Crystal	Space group	System	Theory	Remark	Result	measured
Ga2AlBAs4	No. 6	+0.75% uniaxial deformation along [100]	GFN1-xTB (tight binding)	-	mean atomic volume 20.4 A^3/atom	-
paraelectric LiNbO3	No. 167	under biaxial strain of +3% in the (0001) plane, other dimensions fixed	PBEsol	-	strain energy 18.64 meV/atom; average in-plane stress (tensile positive) 8.634 GPa	-
Ca3FeN3	P63/m	-0.5% biaxial strain in the (0001) plane	AM05	-	calculated energy band gap 0.00 eV	-
In3GaSe2S2	P3m1	-3% biaxial strain in the (0001) plane	HSE06@PBE	-	calculated energy band gap 1.83 eV	-
YScIn2N4	No. 12	-	LDA	-	mean atomic volume 12.4 A^3/atom	-
GeSSe	-	sheet, +3% biaxial strain in its plane	HSE06	doubtful	electron affinity χ 5.91 eV	-
LaSc2FeO6	No. 155	-	PBE	-	effective mass of electrons 1.68 mₑ	-
ordered AgGa0.5Al0.5Te2	No. 82	-	PBEsol	-	calculated energy band gap 0.77 eV	-
ZnCl2	-	nanosheet	HSE06	-	calculated minimum direct band gap 6.302 eV	-
ordered InP0.4As0.6	No. 160	biaxially strained by +1.5% in the (11-20) plane	PET-OMAD-S (machine-learned potential)	-	mean atomic volume 27.6 A^3/atom	-
trigonal Te	No. 154	-	r2SCAN+rVV10	-	softest optical mode frequency at q = 0 (negative if unstable) 87.67 cm-1	-
TaOS	No. 31	-	PBE	-	formation energy -1.66 eV atom⁻¹	-
Ga2AlPAs2	No. 44	+2.4% strain along [001], no Poisson relaxation	LDA	-	strain energy 4.634 meV/atom; uniaxial stress (tension positive) 2.857 GPa	-
Li2AlGa2As	No. 156	biaxially strained by -1.5% in the (10-10) plane	PBEsol	-	mean atomic volume 17.6 A^3/atom	-
Ru3VO6	R3	-	PBE	doubtful	density of states within about 0.2 eV of the Fermi energy 0.700 states/eV per atom	-
ordered PdSe0.5S1.5	No. 7	biaxially strained by -0.8% in the (001) plane	TPSS	-	density of states within about 0.4 eV of the Fermi energy 0.176 states/eV per atom	-
HfTaNb2N4	No. 123	-	SevenNet-0 (machine-learned potential)	-	mean atomic volume 11.5 A^3/atom	-
ordered CdSn0.5Ge0.5O3	No. 146	under 8 GPa	LDA	-	mean atomic volume 10.6 A^3/atom	-
Hf2CoPt3Si4	No. 21	-	PBEsol	-	mean atomic volume 15.0 A^3/atom	-
SnGe9Si2	No. 156	biaxially strained by +2.4% in the (0001) plane	PBEsol	-	unit cell dimension a 4.117 Å; lattice constant c 19.79 Å; calculated density 4.736 g/cm³; average nearest-neighbor distance ⟨dNN⟩ 2.473 Å; minimum first-shell coordination distance d_min of Ge 2.433 Å; distance from Ge to its farthest first-shell neighbor 2.653 Å	-
Ge3Si2C	No. 156	biaxially strained by -1% in the (0001) plane	MACE-MPA-0 (machine-learned potential)	-	mean atomic volume 18.1 A^3/atom	-
WGeSi2O8	No. 6	-	PET-OMAD-S (machine-learned potential)	-	G_VRH 158.2 GPa; aggregate Young's modulus Y (VRH) 395.0 GPa	-
FeVO4	Cmcm	-	revTPSS	not the ground state	largest on-site spin moment 4.013 μB	FeVO4 (P-1): ordered moment = 4.51 μB (for Fe, the largest of three sites, along the ellipse's major axis, at 2 K, by neutron diffraction)
Ba2Hf2P3Br3	No. 187	-	PET-OMat-S (machine-learned potential)	-	mean atomic volume 28.4 A^3/atom	-